Bi$_{3}$InS$_{6}$ (R3m), +4.5% isotropic strain within the (0001) plane
functional: r²SCAN+D3(BJ)
lattice constant a: 4.135 Å
lattice constant c: 52.93 Å
density: 5.936 g/cm³
mean distance to the nearest neighbour: 2.758 Å
shortest distance from Bi to its first shell of neighbours: 2.740 Å
longest distance from Bi to its first shell of neighbours: 3.002 Å

Sn2AsTe (R-3m)
functional: PBEsol
lattice constant a: 4.199 Å
lattice constant c: 21.04 Å
density: 6.821 g/cm³
mean distance to the nearest neighbour: 2.938 Å

Ni$_{3}$Sb (I4/mmm)
functional: r2SCAN
lattice constant a: 3.728 Å
lattice constant c: 7.230 Å
density: 9.846 g/cm³
mean distance to the nearest neighbour: 2.596 Å
mean distance from Sb to its 12 nearest neighbours: 2.609 Å

LuBrI$_{2}$ (P2$_{1}$/m), +0.75% isotropic strain within the (010) plane
functional: r²SCAN+D3(BJ)
lattice constant a: 8.266 Å
lattice constant b: 3.910 Å
lattice constant c: 9.884 Å
density: 5.657 g/cm³
mean distance to the nearest neighbour: 2.935 Å
shortest distance from I to its first shell of neighbours: 2.994 Å

Rb$_{2}$LiRhBr$_{6}$ (P$\bar{3}$m1)
functional: HSE06
lattice constant a: 7.460 Å
lattice constant c: 6.521 Å
density: 4.016 g/cm³
mean distance to the nearest neighbour: 2.736 Å
mean distance from Rb to its 9 nearest neighbours: 3.691 Å

TaNb$_{3}$VN$_{5}$ (P3m1)
functional: PBEsol
lattice constant a: 2.898 Å
lattice constant c: 14.07 Å
density: 9.422 g/cm³
mean distance to the nearest neighbour: 2.175 Å

magnesium metavanadate (C2/m), -0.8% isotropic strain within the (001) plane
functional: r2SCAN
remark: doubtful: this method may have relaxed the cell to another structure than the given one
lattice constant a: 9.677 Å
lattice constant b: 3.416 Å
lattice constant c: 7.063 Å
density: 3.187 g/cm³
mean distance to the nearest neighbour: 1.731 Å
shortest distance from O to its first shell of neighbours: 1.624 Å
experiment: MgV2O6 (C2/m): a = 9.28, b = 3.501, c = 6.731 Å (powder, X-ray diffraction, on the paper's own axes)

Ra$_{2}$YMoO$_{6}$ (Fm$\bar{3}$m)
functional: r2SCAN
lattice constant a: 8.475 Å
density: 7.998 g/cm³
mean distance to the nearest neighbour: 2.210 Å
shortest distance from Ra to its first shell of neighbours: 3.000 Å
longest distance from Ra to its first shell of neighbours: 3.000 Å

Zn$_{3}$GaAl (P6$_{3}$mc)
functional: r2SCAN
lattice constant a: 2.809 Å
lattice constant c: 22.39 Å
density: 6.358 g/cm³
mean distance to the nearest neighbour: 2.737 Å

YAsO3 (R3m)
functional: r2SCAN
lattice constant a: 6.092 Å
lattice constant c: 8.113 Å
density: 4.047 g/cm³
mean distance to the nearest neighbour: 1.875 Å

WSSe (R3m), +0.5% isotropic strain within the (0001) plane
functional: r²SCAN+D3(BJ)
lattice constant a: 3.251 Å
lattice constant c: 18.97 Å
density: 8.460 g/cm³
mean distance to the nearest neighbour: 2.453 Å
shortest distance from W to its first shell of neighbours: 2.415 Å
longest distance from W to its first shell of neighbours: 2.528 Å

ordered Ga$_{0.2}$In$_{0.8}$As$_{0.6}$Sb$_{0.4}$ (R3m)
functional: r2SCAN
lattice constant a: 4.386 Å
lattice constant c: 53.81 Å
density: 5.540 g/cm³
mean distance to the nearest neighbour: 2.628 Å